Calculated properties

- B₂Co₃Ho (P6/mmm, no. 191): PBEsol magnetic moment 0.7 μ_B/atom [lab value: saturation moment per atom 1.627 μB (magnetization at 4.2 K up to 7 T)]